First-principles data

* CdHgMg4S8Zn2 (Cm, #8): GGA-PBEsol cell volume per atom 22.3 A^3/atom
* hexagonal La2O3 (P-3m1), neutral O vacancy (6-fold site), 30-atom cell: GGA-PBE avg. 1NN radial relaxation around the defect (+ outward, − inward) 0.069 Å, maximum atomic displacement in the host lattice 0.069 Å
* MgO3Zn2 (I-4m2, #119), aluminum replacing magnesium, (001)-oriented, in-plane biaxial strain of -2.4%, 1 of 5 sites doped: r²SCAN computed largest energy gap near the Fermi level 1.853 eV, computed energy separation between the highest filled and lowest empty states 0.000 eV [measured: MgO3Zn2 (alloy, P63mc): band gap = 3.99 eV (film, optical transmission)]
* Cd3HgSeTe3 (Cm, #8): r²SCAN electron effective mass 0.05 mₑ
* NaLaHf2O6 (I-42m): r²SCAN ΔHf -3.61 eV/atom
* SrHBr (P4/nmm), (100) surface, 10.5 Å film: GGA-PBEsol computed bandgap energy 3.54 eV
* CHf2N3Ti2 (R3m, #160): PET-OMat-S (machine-learned potential) G_Hill 156.6 GPa, E_Hill 388.5 GPa, single-crystal elastic constant C11 454.9 GPa, single-crystal elastic constant C12 145.9 GPa, single-crystal elastic constant C13 152.2 GPa, single-crystal elastic constant C33 437.3 GPa
* AsB3Sb2 (100) (Imm2, #44), film thickness 5.4 Å: r²SCAN ⟨dNN⟩ 2.119 Å, film thickness t from the outermost nuclear positions 4.112 Å, minimum distance between any two atoms 2.027 Å
* Ge2N4Sn (Imma, #74), neutral tin-on-germanium antisite defect (6-fold site), 28-atom supercell, referenced to the pure elements: GGA-PBE formation enthalpy 0.54 eV
* ordered Ta0.5Nb0.5S2 (P-6m2, #187), arsenic replacing sulfur (next to 3 Ta), substitution level 1/16: DFT-LDA density of states within about 0.4 eV of the Fermi energy 0.646 states/eV per atom
* Heusler AlRu2Ti (110) (Fm-3m, #225), film thickness 8.5 Å: GGA-PBE density of states within about 0.2 eV of the Fermi energy 0.690 states/eV per atom
* Zr3TiN2 (Amm2): PET-OMat-S (machine-learned potential) (remark: without LO-TO splitting) highest phonon wavenumber at q = 0 (without LO–TO splitting) 508 cm⁻¹
* NbSi8TaTi2 (Cm, #8), neutral niobium-on-titanium antisite defect, supercell size: 24 atoms: GGA-PBEsol density of states within about 0.4 eV of the Fermi energy 0.415 states/eV per atom
* SnSi2CGe2 (Imm2), (100) surface, 3.8 Å film: PET-MAD-S 1.6 (machine-learned potential) surface energy γ 0.98 J/m²
* Al2NP (P3m1, #156): PBE+D3(BJ) ΔHf -0.75 eV/atom
* rock-salt PbS (Fm-3m), (001) surface, 14.6 Å film: GGA-PBEsol surface energy γ 0.28 J/m²